With DFT (PBEsol), we obtain for rock-salt PbTe (+1.5% (001) biaxial strain) a lowest zone-center optical phonon frequency (negative if imaginary) of 20.17 cm⁻¹.
Calculations on cristobalite-type BAsO4 [I-4] with DFT (PBEsol) (remark: doubtful) yield a hole eff. mass (directional harmonic avg.) of 2.159 m_0.
With GFN1-xTB (tight binding), we obtain for B2PN [Pmc21] an E_mix (ref. BN and BP, both P63mc) of 373.1 meV per atom.
With DFT-LDA, we obtain for cubic Li3Sb (ε_[111] = +0.5%, uniaxial) a calculated VBM–CBM gap of 0.75 eV. Measurements on unstrained Li3Sb (β, Fm-3m) find a band gap of 1.25 eV.
Calculations on geikielite (TiMgO3) with DFT (PBE) yield a calculated smallest direct gap of 3.577 eV. When it is measured, the band gap is 3.7 eV (298 K).
Calculations on C [Fd-3m] (at 20 GPa) with DFT (PBEsol) yield a unit-cell edge length a of 3.505 Å, a mass density of 3.705 g/cm³, a mean distance to the closest neighbouring atom of 1.518 Å, a minimum distance from C to its nearest neighbors of 1.518 Å, a distance from C to its farthest first-shell neighbor of 1.518 Å and a dilatation ΔV/V of -4.043 %. In experiments on C (diamond, Fd-3m) at ambient pressure, a = 3.57 Å (natural diamond) and the density is 3.52 g/cm³ (300 K).
With PET-OMAD-S (machine-learned potential), we obtain for Cd2SSe [P3m1] (remark: without LO-TO splitting) a maximum zone-center phonon frequency (no LO-TO splitting) of 260 cm⁻¹.
With r2SCAN meta-GGA, we obtain for TiTaVAl5 [P4/mmm] a ΔE_f of -0.36 eV per atom.
Calculations on rock-salt LiCl [Fm-3m] (at 7.5 GPa) with PET-OMAD-S (machine-learned potential) yield a longitudinal sound velocity v_l (polycrystalline) of 6.623 km s⁻¹, an isotropic aggregate V_S of 3.586 km s⁻¹ and a Debye temperature derived from elastic moduli of 494.7 K. When LiCl (Fm-3m) at ambient pressure is measured, the Debye temperature is 398 K (300 K, from elastic constants, elastic origin inferred). When LiCl (NaCl structure, Fm-3m) at ambient pressure is measured, the transverse speed of sound is 3.058 km/s (polycrystal, derived from elastic constants and density, VRH average). When LiCl (rock salt, Fm-3m) at ambient pressure is measured, the longitudinal speed of sound is 5.256 km/s (295 K, Hill average of single-crystal constants, ultrasonic pulse).
Calculations on the vanadium antimonide VSb2 [I4/mcm] with DFT-LDA yield an atomic volume of 19.2 A^3/atom. Experimentally, it has a volume of 20.18 Å³/atom (293 K, diffraction).
With r2SCAN meta-GGA, we obtain for the tin sulfide SnS [P42/mmc] a ΔE_f of -0.13 eV per atom. When SnS (orthorhombic, Pnma) is measured, the formation enthalpy is -101 kJ/mol.
With DFT (PBEsol), we obtain for the Li-Rh-Al compound LiRhAl2 [Fm-3m] a density of electronic states g(E) within roughly 0.2 eV on either side of the Fermi level of 0.370 states/eV per atom, a mean Fermi speed of 8.186 10⁵ m/s, an arithmetic mean of the Voigt and Reuss shear moduli of 64.60 GPa, a modulus of elasticity (Hill average) of 166.1 GPa, an elastic modulus C11 of 170.8 GPa and an elastic modulus C12 of 108.0 GPa.